Calculations on Ba2 S3 [I4<sub>1</sub>md] (+1.5% uniaxial strain along [001]) with DFT (PBEsol) yield a lowest Γ-point phonon frequency excluding acoustic modes (imaginary reported as negative) of 31.35 cm⁻¹, an average high-frequency dielectric constant of 5.636 and a mean long-wavelength refractive index of 2.374. With DFT (r2SCAN), we obtain for Na2GeO3 [Cmc21] a volume of 13.7 Å3/atom. In the lab, it shows a volume of 13.78 Å³/atom (diffraction). With DFT (r2SCAN), we obtain for Rh3 V1 [Pm-3m] an electronic density of states near the Fermi level (within about 0.2 eV) of 0.554 states/eV per atom and a mean carrier speed at the Fermi energy of 5.095 10⁵ m/s. Calculations on In1 N3 Sc1 Y1 [P3m1] with SevenNet-l3i5 (machine-learned potential) yield a c<sub>44</sub> of 78.31 GPa, a Voigt-Reuss-Hill Poisson ratio ν<sub>VRH</sub> of 0.289, a v<sub>L</sub> (polycrystal) of 6.978 km s⁻¹, a polycrystalline transverse sound velocity of 3.804 km s⁻¹ and a Debye temperature derived from elastic moduli of 535.2 K.